DFT results

indium sulfide (R-3c), -1% strain applied along the [11-20] axis
functional: r2SCAN meta-GGA
V/N: 22 Å^3/atom
experimental value: unstrained In2S3 (R-3c): volume = 21.83 Å³/atom (diffraction)

NbMo2Se4Te2 (P3m1)
functional: rev-vdW-DF2
V/N: 23 Å^3/atom

LiO2 (Pnnm)
functional: r2SCAN meta-GGA
V/N: 8 Å^3/atom
experimental value: volume = 9.61 Å³/atom (diffraction)

Zr8Au2GaPd (P422)
functional: PET-OMat-S (machine-learned potential)
VRH shear modulus G: 21.51 GPa
Hill-averaged Young's modulus: 60.69 GPa
elastic stiffness constant C11: 154.1 GPa
elastic stiffness constant C12: 101.6 GPa
elastic stiffness constant C13: 84.46 GPa
elastic stiffness constant C33: 171.1 GPa

Pb4Cd2TeSSe4 (C2), (100) in-plane biaxial strain of +1.6%, no out-of-plane cell relaxation
functional: M06-SX
theoretical E_gap: 1.1 eV

copper gallium oxide (Pna21), -2.4% strain applied along the [001] axis
functional: HSE06 hybrid DFT
strong-absorption onset (α = 10 μm⁻¹): 2.831 eV
reflectance at 589 nm: 15.42 %
RI at 589 nm: 2.246
extinction coefficient at 589 nm: 0.294
RI at 193 nm: 1.924
extinction coefficient at 193 nm: 0.716

Lu3Rh2Pt (P4/mmm)
functional: PET-OMAD-S (machine-learned potential)
VRH shear modulus G: 31.94 GPa
Hill-averaged Young's modulus: 88.39 GPa
elastic stiffness constant C11: 151.4 GPa
elastic stiffness constant C12: 116.3 GPa
elastic stiffness constant C13: 112.5 GPa
elastic stiffness constant C33: 156.8 GPa

Sc2CrAuC (Cmmm), 120° magnetic spiral
functional: WC
D(E) averaged from about 0.4 eV below to about 0.4 eV above E_F: 0.683 states/eV per atom
highest spin moment of any atom: 2.072 Bohr magnetons

Ag2CO3 (P21/m), +1.5% uniaxial strain along [100]
functional: BEEF-vdW
remark: doubtful
hole conductivity effective mass (directional harmonic mean): 1.271 m0

Mg2PdAl (P4/mmm), -3.6% uniaxial strain along [100]
functional: DFT (PBEsol)
V/N: 17 Å^3/atom

LuScC3N6 (Cm)
functional: PBE0
theoretical lowest direct bandgap: 4.235 eV
median optical excitation energy: 8.815 eV

CrTi2SiC4 (P3m1)
functional: DFT (PBEsol)
V/N: 12 Å^3/atom

Fe4Ni3 (I4/mmm), -2.4% uniaxial strain along [001]
functional: r2SCAN meta-GGA
a-axis lattice constant: 2.514 Å
unit-cell parameter c: 24.86 Å
crystal density: 8.441 g/cc
mean distance to the closest neighbouring atom: 2.476 Å
shortest center-to-vertex distance in the Ni coordination polyhedron: 2.454 Å
largest Ni–ligand distance in the first coordination shell: 2.514 Å

SnGe2O6 (P-31m)
functional: HSE06 hybrid DFT
theoretical E_gap: 3.4 eV

Rb2AgLaCl6 (Fm-3m), (110) biaxial strain, ε = -1.5%
functional: HSE06@PBE
theoretical E_gap: 4.8 eV

Ta3TeSeS4, sheet
functional: DFT (PBEsol)
remark: doubtful
D(E) averaged from about 0.2 eV below to about 0.2 eV above E_F: 0.545 states/eV per atom

Bi3SbSeTe5 (R3m), external pressure of 2 GPa
functional: HSE06+D3
a-axis lattice constant: 4.256 Å
unit-cell parameter c: 59.49 Å
crystal density: 7.824 g/cc
mean distance to the closest neighbouring atom: 2.999 Å
shortest center-to-vertex distance in the Sb coordination polyhedron: 2.970 Å
largest Sb–ligand distance in the first coordination shell: 3.106 Å

GeTa4C4Sn (I-4)
functional: r2SCAN meta-GGA
D(E) averaged from about 0.2 eV below to about 0.2 eV above E_F: 0.512 states/eV per atom

Zr4CoNi3Ge4 (I-42m)
functional: OFR2
D(E) averaged from about 0.4 eV below to about 0.4 eV above E_F: 0.696 states/eV per atom

C4H20B4Br2N2O6 (P-1), external pressure of 3 GPa
functional: HSE06+D3(BJ)
theoretical lowest direct bandgap: 5.020 eV
VRH shear modulus G: 9.75 GPa
Hill-averaged Young's modulus: 26.27 GPa
Poisson's ratio (Voigt–Reuss–Hill average): 0.347

SnPTe3 (Pm), Pm site ordering, fraction of unlike pairs = 67%
functional: DFT (PBEsol)
V/N: 29 Å^3/atom

Sn7Se6Te (C2/m)
functional: PET-OMat-S (machine-learned potential)
remark: without LO-TO splitting
top zone-centre optical mode: 141 1/cm

LaPd4Zn (F-43m)
functional: GAM
theoretical E_gap: 0.0 eV

Li2InAlS2TeSe (P1)
functional: PET-MAD-S 1.6 (machine-learned potential)
formation energy per atom: -1.1 eV per atom

V3As2 (P4/m), (110) in-plane biaxial strain of -4.5%, no out-of-plane cell relaxation
functional: CHGNet 0.3.0 (machine-learned potential)
elastic strain energy: 46.91 meV per atom
average in-plane normal stress (+ tensile, − compressive): -14.22 GPa

molybdenum diarsenide (Cmc21), (001) biaxial strain, ε = +2%
functional: sX-LDA
theoretical E_gap: 0.0 eV
experimental value: unstrained MoAs2 (C2/m): band gap = 0 eV (a metal, no gap)

MgTiAg4 (Cmmm), -1.5% strain applied along the [100] axis
functional: HSE12
theoretical E_gap: 0.0 eV

carbon dioxide (Pbcn)
functional: DFT-LDA
theoretical E_gap: 6.3 eV

MgAg2MoSe4 (I-4)
functional: PBEsol+SOC
remark: not the ground state
highest spin moment of any atom: 1.450 Bohr magnetons
maximum absolute site-resolved orbital moment m_orb: 0.050 Bohr magnetons

Cs2TaBr6 (Fm-3m)
functional: BEEF-vdW
remark: without LO-TO splitting
top zone-centre optical mode: 194 1/cm

Ag8Ge (I4/mmm)
functional: DFT (PBEsol)
minimum optical phonon frequency ω_min at the Γ point (imaginary modes negative): 80.12 1/cm

TiFeCoGe (F-43m), fixed CrFeCoGe cell
functional: r²SCAN+rVV10
D(E) averaged from about 0.2 eV below to about 0.2 eV above E_F: 0.421 states/eV per atom
average v_F: 2.709 10⁵ m/s
DOS spin polarization near E_F: 96.12 %
highest spin moment of any atom: 0.781 Bohr magnetons